Compound, Symmetry, System, Method, Remark, Volume [Å³ per atom], lab value
YScAlN3, C2/m, +1.2% uniaxial strain along [001], DFT (PBE), -, 11.7, -
WMoP2I2, "P-6m2, hexagonal", -, rev-vdW-DF2, -, 20.3, -
magnesium zirconate, "P4mm, tetragonal", -, DFT (PBEsol), -, 13.9, -
InGa3Te4 (indium gallium telluride), "P3m1, trigonal", +4.5% biaxial strain in the (0001) plane, PBE+D3(BJ), -, 33.2, -
ilmenite TiFeO3, -, -, DFT-LDA, -, 9.8, volume 10.53 Å³/atom (diffraction)
Ba2TiNbO6, P4/mmm, +1% uniaxial strain along [100], DFT (PBE), -, 13.7, -
α-gallium oxide, "R-3c, rhombohedral", -, DFT (PBE), -, 10.2, "Ga2O3 (C2/m): volume 10.44 Å³/atom (273 K, diffraction)"
trigonal tellurium, -, -, PBE+D3(BJ), -, 32.0, volume 33.99 Å³/atom (diffraction)
magnesium silicon nitride, "P-6m2, hexagonal", -, r2SCAN+rVV10, -, 12.9, -
InGaAlAs3 (indium gallium aluminum arsenide), "P3m1, trigonal", +1.5% uniaxial strain along [11-20], DFT (PBE), -, 25.8, -
NbWS3Se, P3m1, -, GFN1-xTB (tight binding), doubtful: it relaxed to a cell whose proportions differ from the given one's by over 8%, 17.0, -
In2PAs, "P-4m2, tetragonal", -, DFT (PBE), -, 27.8, -
Sc5GaN6 (scandium gallium nitride), "P-6m2, hexagonal", -, r2SCAN meta-GGA, -, 13.1, -
LaFePtGe2, I-4m2, -1.5% biaxial strain in the (001) plane, MACE-MPA-0 (machine-learned potential), -, 18.5, -
In2BAlN4, "I-4, tetragonal", -, r2SCAN meta-GGA, -, 11.2, -
Ga2PSb, Cm, -, DFT-LDA, -, 19.0, -
LaAsTe3, "P2_1/m, monoclinic", -, MACE-MPA-0 (machine-learned potential), doubtful: it relaxed to a cell whose proportions differ from the given one's by over 8%, 31.0, -
BiSb3SeTe5, "Cm, monoclinic", -1.5% biaxial strain in the (100) plane, PBE+D3, -, 32.2, -
TaHfC2, P4/mmm, at 5 GPa, PET-OMat-S (machine-learned potential), -, 11.6, -
CuAu-ordered Ga2AsSb, P-4m2, -, PET-OMat-S (machine-learned potential), -, 26.9, -
Co-Pd compound CoPd, "R-3m, rhombohedral", -, SevenNet-0 (machine-learned potential), -, 13.6, -
Nb3Co3GeSi2, "P-6, hexagonal", -, SevenNet-l3i5 (machine-learned potential), -, 13.9, -
Ga5P2As3, Cm, -, PET-MAD-S 1.6+D3(BJ) (machine-learned potential), -, 21.4, -
Sn2HfZrO6, P4/mmm, -, DFT (PBEsol), -, 14.0, -
CePbGa2O6 (cerium lead gallium oxide), "R32, rhombohedral", -0.75% uniaxial strain along [0001], MACE-MPA-0 (machine-learned potential), -, 12.1, -
TiSnSi2O8, "P3, trigonal", at 4 GPa, rigid-ion Morse (force field), -, 18.5, -
PbSrSn2Se6 (lead strontium tin selenide), "Imm2, orthorhombic", -, AM05, -, 28.9, -
Ta-Mo-Co-Ni compound TaMoCo3Ni3, "Pm, monoclinic", -1.5% biaxial strain in the (001) plane, EAM (force field), -, 12.1, -
InGa3, P63/mmc, -, PET-OMAD-S (machine-learned potential), -, 19.9, -
Pb2SSe, "R-3m, rhombohedral", -, WC, -, 27.6, -
Ga3Al5As8 (gallium aluminum arsenide), "P3m1, trigonal", P3m1 order with 38% unlike pairs, GFN1-xTB (tight binding), -, 22.5, -
Ca-Zr-Pd-Bi compound CaZrPd4Bi2, "R-3m, rhombohedral", at 2 GPa, DFT (PBEsol), -, 19.3, -